{"formula": "KCo2N2", "sg": "I4/mcm", "xc": "DFT-LDA", "net spin moment [μB/atom]": 0.00}
{"formula": "magnesium boron nitride", "sg": "P6_3cm", "case": "temperature: 900, bands: hse06, carriers: holes, doping: 19", "xc": "AMSET without the carriers' screening of phonons (r2SCAN's bands fitted to HSE06's, with spin-orbit coupling)", "AMSET thermopower at 900 K for 10¹⁹ cm⁻³ hole doping [μV K⁻¹]": 612, "AMSET power factor S²σ at optimal hole doping at 900 K [μW/(cm K²)]": 4.6, "maximum p-type power factor along the best axis at 900 K from AMSET [μW/(cm K²)]": 6.8, "p-type power factor anisotropy at 900 K (AMSET, best-axis peak over worst-axis value at the same doping)": 107.9, "maximum p-type thermoelectric figure of merit at 900 K (assumed κL)": 0.36}
{"formula": "Pd4InGe", "sg": "Pnma", "case": "(111) surface", "xc": "r2SCAN meta-GGA", "surface energy γ [J/m^2]": 1.24}
{"formula": "barium zinc tungstate", "sg": "Fm-3m", "case": "temperature: 300", "xc": "HSE06 hybrid DFT", "lattice part of the thermal conductivity parallel to c at 300 K (Boltzmann transport theory, HSE06 hybrid DFT) [W/(m K)]": 3.98}
{"formula": "Sc3S4", "sg": "R3m", "xc": "r2SCAN, from the optical spectrum", "ħω_p (Drude) [eV]": 2.58}
{"formula": "B32 sodium thallide", "case": "(331)-oriented surface", "xc": "r2SCAN meta-GGA", "E_vac − EF [eV]": 2.94}
{"formula": "LaRuGe", "sg": "P4/nmm", "xc": "r2SCAN meta-GGA", "heat of formation [eV atom⁻¹]": -0.74}
{"formula": "InNaS2", "sg": "R-3m", "xc": "r2SCAN's bands fitted to HSE06's (with spin-orbit coupling)", "input bandgap (HSE06+SOC) [eV]": 2.80}
{"formula": "InBi4Se7", "sg": "R-3m", "xc": "r2SCAN+rVV10", "atomic volume [Å³/atom]": 29.1}
{"formula": "Ti3GeO8", "sg": "C222", "xc": "r2SCANh", "atomic volume [Å³/atom]": 11.1}
{"formula": "NaCaP", "sg": "P-62m", "case": "(11-21) surface", "xc": "r2SCAN meta-GGA", "remark": "may be polar", "surface energy γ [J/m^2]": 0.73}
{"formula": "CrTa2B2", "sg": "P4/mbm", "xc": "the Boltzmann equation for a metal (on r2SCAN's electron-phonon coupling, with PBEsol's spin-orbit correction)", "electron MFP at 300 K (r²SCAN, incl. SOC correction if any) [nm]": 9.9, "intrinsic (phonon-limited) resistivity ρe-ph at T = 300 K (r²SCAN plus SOC correction, if any) [μΩ cm]": 38.78, "ρ(300 K) for 8 nm × 8 nm wire (r2SCAN, SOC-corrected where applicable) [μΩ cm]": 47.7, "τ_Drude(300 K) [fs]": 24.8, "resistivity anisotropy ρ_max/ρ_min (r2SCAN, with any spin-orbit correction)": 1.32, "electrical resistivity due to phonon scattering at 300 K in the direction of highest conductivity (r²SCAN plus any spin-orbit coupling correction) [μΩ cm]": 32.56}
{"formula": "BaMg2Sb2", "sg": "P-3m1", "xc": "r2SCAN meta-GGA", "atomic volume [Å³/atom]": 32.6, "experiment": "volume 31.92 Å³/atom (diffraction)"}
{"formula": "Ga2SrAs2O7", "sg": "R32", "xc": "Boltzmann equation in r2SCAN", "r2SCAN Boltzmann-equation mean phonon linewidth relative to frequency at 300 K [%]": 26.20}
{"formula": "CuPdHf", "sg": "I4mm", "xc": "r2SCAN meta-GGA", "bulk modulus B0 [GPa]": 164}
{"formula": "BaRhBi", "sg": "Pnma", "xc": "r2SCAN meta-GGA", "atomic volume [Å³/atom]": 27.1}
{"formula": "ilmenite-type zinc metagermanate", "xc": "r2SCANh", "computed minimum vertical gap between the valence and conduction bands [eV]": 4.45, "computed band gap with SOC [eV]": 4.27, "ρ_calc [g/cm³]": 6.33, "energy above the lowest-energy combination of other phases [meV atom⁻¹]": 17}
{"formula": "MgAg2SiSe4", "sg": "Pc", "case": "temperature: 300", "xc": "r2SCAN meta-GGA", "maximum directional lattice thermal conductivity at 300 K from the Boltzmann transport equation with r2SCAN [W/(m K)]": 0.46, "direction-averaged phonon thermal conductivity of the isotopically pure crystal at 300 K from the Boltzmann transport equation with r2SCAN [W/(m K)]": 0.44, "proportion of heat-carrying phonon scattering due to four-phonon interactions in an r2SCAN BTE calculation at 300 K [%]": 31.1, "mean free path above which phonons carry half of the heat at 300 K (Boltzmann transport, r²SCAN) [nm]": 15.9, "κL along a at 300 K (BTE, r2SCAN) [W/(m K)]": 0.44, "r2SCAN lattice thermal conductivity κL in the b direction at 300 K from the phonon Boltzmann equation [W/(m K)]": 0.40}
{"formula": "LiTiO2", "sg": "I41/amd", "xc": "r2SCAN+rVV10, from the Fermi surface", "direction-averaged plasma frequency [eV]": 2.86}
{"formula": "Ca4MnTe5", "sg": "I-4", "xc": "r2SCAN+rVV10", "atomic volume [Å³/atom]": 40.9}
{"formula": "Co5Al4Ge", "sg": "R-3m", "case": "gap: HSE06, wavelength: 193, period: 100, width: 30, height: 150", "xc": "r2SCAN, with independent particles", "optical constant n of the film at a wavelength of 193 nm": 2.75, "k (film, λ = 193 nm)": 2.20}
{"formula": "Er3CsSe5", "sg": "Pnma", "xc": "HSEsol", "atomic volume [Å³/atom]": 29.9}
{"formula": "Pd2CaO4", "sg": "I4_1/a", "xc": "r2SCAN meta-GGA", "atomic volume [Å³/atom]": 12.1}
{"formula": "VLiAs", "sg": "P4/nmm", "xc": "DFT (PBEsol)", "atomic volume [Å³/atom]": 15.1}
{"formula": "Ni3NaS3", "sg": "P6_3/m", "xc": "r2SCAN+rVV10, from the Fermi surface", "direction-averaged plasma frequency [eV]": 2.59}
{"formula": "BeCu2GeSe4", "sg": "I-4", "xc": "r2SCAN meta-GGA", "computed Kane energy parameter of the lowest vertical band-to-band transition [eV]": 1.62}
{"formula": "TcSc3", "sg": "P6_3/mmc", "xc": "r2SCAN, from the optical spectrum", "ħω_p (Drude) [eV]": 3.19}
{"formula": "Cd2MgO3", "sg": "Cmc2_1", "xc": "Meep, on r2SCAN with the gap of HSE06", "wire grid polariser extinction ratio (ER) at 193 nm [dB]": 10.3, "TM transmittance of the wire grid at 193 nm [%]": 52}
{"formula": "Mg5BaAs4", "sg": "P-3m1", "case": "temperature: 300, mass of: Ba, mass: 300.0", "xc": "Boltzmann equation in r2SCAN+rVV10, with Ba's mass set to 300", "relative coherence contribution to the lattice thermal conductivity at 300 K (BTE, r2SCAN, one element's mass changed) [%]": 10.70, "relative weight of four-phonon processes in the scattering of heat-conducting phonons at 300 K after changing the mass of one atomic species (r2SCAN Boltzmann transport) [%]": 11.3, "phonon MFP at 50% κL accumulation at 300 K from the r2SCAN BTE with the atomic mass of one element modified [nm]": 7.3, "lattice thermal conductivity along the a axis at 300 K from the Boltzmann transport equation in r2SCAN with the atomic mass of one element changed [W/(m K)]": 1.63, "r2SCAN lattice thermal conductivity κ_lat in the b direction at 300 K from the Boltzmann transport equation with one element's mass altered [W/(m K)]": 1.63, "lattice thermal conductivity along the c axis at 300 K (BTE, r2SCAN, one element's mass modified) [W/(m K)]": 0.93}
{"formula": "TaHoCa2O6", "sg": "P2_1/c", "xc": "r2SCANh", "remark": "4f levels left out", "computed energy band gap [eV]": 5.50}
{"formula": "Ba3Gd2O7", "sg": "C2/m", "xc": "r2SCAN meta-GGA", "ρ_calc [g/cm³]": 6.30, "energy above the lowest-energy combination of other phases [meV atom⁻¹]": 51, "cohesive energy per atom [eV atom⁻¹]": 5.80}
{"formula": "Hf5Sc5Ge6", "sg": "Amm2", "xc": "r2SCAN meta-GGA", "ρ_calc [g/cm³]": 8.40, "energy above the lowest-energy combination of other phases [meV atom⁻¹]": 23, "cohesive energy per atom [eV atom⁻¹]": 5.51, "DOS(EF) [per eV per atom]": 0.39}